Simulation summary

At the r2SCAN meta-GGA level, SrAg2Bi2 in P4/nmm shows a net moment of 0.0 μB per atom.
At the GGA-PBEsol level, RhZr₄Si in I422, No. 97 shows a resistivity at 300 K of a square wire 8 nm wide of 55.4 μΩ cm.
At the r²SCAN+rVV10 level, In₄SbTe₃ in Pm3̄m, No. 221 shows an energy of formation of -0.3 eV per atom.
At the r2SCAN meta-GGA level, TiHfN in Cmmm, No. 65 shows a volume of 14 Å³ per atom.
According to Boltzmann equation in r²SCAN+rVV10, ScGe₃Te₆ in P2₁/m, No. 11 has a share of the lattice thermal conductivity that is tunnelling between modes at 300 K by the Boltzmann equation in r2SCAN of 13.23 % and a mean width of the phonons, as a share of their frequency, at 300 K by the Boltzmann equation in r2SCAN of 2.84 %.
According to r2SCAN meta-GGA, In₈CoY₂ in P4/mmm, No. 123 has a bulk modulus of 65 GPa.
At the HSE06 hybrid DFT level, ZrNbO4F in Pmma shows a calculated least direct gap of 3.57 eV, a density of 4.88 g/cm³ and an energy above competing phases of 91 meV/atom.
At the r2SCAN meta-GGA level, monoclinic iron(III) arsenate in P2₁/c, No. 14 shows a volume of 13 Å³ per atom. In the lab, FeAsO4 (P21/c) shows a volume of 12.36 Å³/atom (diffraction).